Computed values

Compound, Symmetry, Functional, Mean atomic volume [Å3/atom], experiment
CuGaIn, No. 47, r2SCAN, 18, -
I6MnTh, No. 162, r²SCAN+U+rVV10, 42, -
Al4Gd4O11, No. 1, r2SCAN, 11, -
Cu2I8U, No. 12, r²SCAN+rVV10, 39, -
NdRhZn, Pnma, r2SCAN, 20, -
CoLa5O16Re3, No. 2, r²SCAN+U, 13, volume 12.95 Å³/atom (diffraction)
Ag3Cl2F6Os, No. 12, r2SCAN, 18, -
Co5Hf, No. 65, r2SCAN, 12, -
MnTl2SiPo4, I-42m, r²SCAN+rVV10, 33, -
CoCrFeNi, No. 6, r2SCAN, 11, -
Mn3GeC, Pm-3m, r2SCAN, 13, Mn3GeC (I4/mcm): volume 11.68 Å³/atom (diffraction)
FeLa2Si3, No. 69, r2SCAN, 22, -
Pb2Cu(BO3)2, P21/c, r²SCAN+U, 13, -
Cu2In3Zr3, No. 189, r2SCAN, 20, -
As6PdRu, No. 12, r2SCAN, 20, -
CoNi3, Imm2, r2SCAN, 11, -
OSn3Zr5, No. 193, r2SCAN, 20, -
vanadium digermanide (VGe2), No. 70, r2SCAN, 16, -
C10H18N2O8Zn, P21/c, r²SCAN+rVV10, 9, -
CaAl2Si2, P-3m1, r2SCAN, 21, volume 21.11 Å³/atom (diffraction)
La6Ru3Te, P21/m, r2SCAN, 30, -
Mo6NbTi, No. 123, r2SCAN, 16, -
Ba7O2Sn3, No. 65, r2SCAN, 34, -
AgGa3Al2, C2/m, r2SCAN, 17, -
Au2CrPd, No. 123, r2SCAN, 16, -
Ag2BaCaP2, No. 164, r2SCAN, 23, -
Br8CrCsGe2, No. 147, r²SCAN+U+rVV10, 31, -
CuIn2Y, No. 139, r2SCAN, 21, -
MgCoSn, Pnma, r2SCAN, 19, -
F5K3OTi, No. 8, r2SCAN, 17, -
C4H8BF4N5, No. 2, r²SCAN+rVV10, 9, "volume 10.03 Å³/atom (296 K, diffraction)"
Al2Pd3Sr, No. 191, r2SCAN, 18, -